monoclinic ZrO<sub>2</sub>(010) (P2<sub>1</sub>/c, monoclinic), 10.4 Å thick film | GGA-PBE (remark: doubtful: the cell's symmetry or starting geometry may have kept it from a lower structure) | IP 3.55 eV
monoclinic BiSb<sub>3</sub>Te<sub>6</sub> (Pm, monoclinic), isolated sheet, number of layers: 2 | PBE+D3(BJ) | IP 4.73 eV
wurtzite AlAs (P63mc), (10-10) surface, 13.9 Å film | GGA-PBEsol | IP 5.36 eV [experimental value: AlAs (F-43m): ionisation energy 6 eV]
zinc-blende GaN(110), 6.4 Å thick film | r²SCAN | IP 5.96 eV [experimental value: GaN (P63mc): ionisation energy 7.5 eV (p-type; sum of electron affinity and band gap)]
monoclinic NbVO<sub>5</sub> (niobium vanadium oxide) (Cm, monoclinic), (010) face, 3.7 Å thick film | r²SCAN | IP 7.15 eV
t-HfO<sub>2</sub>(100), 12.4 Å thick film | HSE06@PBE | IP 6.60 eV
SnPt<sub>2</sub>S<sub>2</sub>Se<sub>4</sub>, isolated sheet | HSE | IP 6.58 eV
wurtzite CuCl(11-20), 7.6 Å thick film | PBE+D3(BJ) | IP 5.07 eV
alpha-GeS, isolated sheet, number of layers: 2 | HSE06@PBE | IP 5.43 eV [experimental value: GeS (orthorhombic layered, Pnma): ionisation energy 5.74 eV (XPS)]
HfSe<sub>2</sub> (hafnium selenide), isolated sheet | GGA-PBEsol | IP 6.35 eV
ZnSiN2 (R3m), (11-20) surface, 6.2 Å film | LDA | IP 5.84 eV
9R-ZnS(11-20), 5.8 Å thick film | r²SCAN | IP 6.44 eV [experimental value: ZnS (phase not stated): ionisation energy 7.5 eV]